Calculated properties

According to LDA, Ba2Cu2CoO2S2 (I4/mmm) (at 6 GPa) has a magnetic moment of 0.2 μ_B/atom. At the r2SCAN level, intermetallic Mg3Ti4Al (#123) (constrained to the Mg3Sc4Al lattice) shows a magnetic moment of 0.6 μ_B/atom. At the r2SCAN level, intermetallic W3Pt6CoCu2 (#65) shows a magnetic moment of 0.2 μ_B/atom. According to BLYP, intermetallic MnVCo6In4 (#12) has a magnetic moment of 0.5 μ_B/atom. At the PBEsol level, cubic BaFeO3 (#221) (+2.4% isotropic strain within the (111) plane) shows a magnetic moment of 0.7 μ_B/atom. As measured, unstrained BaFeO3 (cubic perovskite, Pm-3m) has a saturation moment per atom of 0.7 μB (powder, in a saturating field, magnetisation). According to v2-sregTM, intermetallic V2Zn5In (#21) has a magnetic moment of 0.6 μ_B/atom. At the WC level, NbVF6 (I4/mmm) (+4.5% biaxial strain in the (001) plane, other dimensions held) shows a magnetic moment of 0.0 μ_B/atom. According to rVV10, GeVTe3 (#148) (constrained to the GeCrTe3 lattice) has a magnetic moment of 0.4 μ_B/atom. At the HLE17 level, NiPt (R-3m) (+2.25% biaxial strain in the (10-10) plane) shows a magnetic moment of 0.5 μ_B/atom. Experiment gives unstrained NiPt (disordered, Fm-3m) a saturation moment per atom of 0.25 μB (disordered, vibrating sample magnetometer). According to PBEsol, intermetallic MnWPt10 (#12) (remark: not the ground state) has a magnetic moment of 0.4 μ_B/atom. At the r2SCAN level, Fe2Ga2S5 (iron gallium sulfide) (#164) (+2.4% [11-20] uniaxial strain) (remark: not the ground state) shows a magnetic moment of 0.9 μ_B/atom. According to TASK, D03 Fe3Al (+2% isotropic strain within the (001) plane) has a magnetic moment of 1.9 μ_B/atom. Measurements on unstrained Fe3Al (Fm-3m) find a saturation moment per atom of 1.3 μB. According to r2SCAN+rVV10, intermetallic MnCo4Ga3 (#166) (-3.6% equibiaxial strain in (0001), other strain components zero) has a magnetic moment of 0.7 μ_B/atom. According to AM05, Sr2Na2NiO2Se2 (I4/mmm) has a magnetic moment of 0.1 μ_B/atom. According to PBEsol+SOC, Ba2CrTeO6 (#225) has a magnetic moment of 0.4 μ_B/atom. At the HSE06 level, intermetallic VPd2Pt (#123) (-1.6% isotropic strain within the (100) plane) shows a magnetic moment of 0.4 μ_B/atom.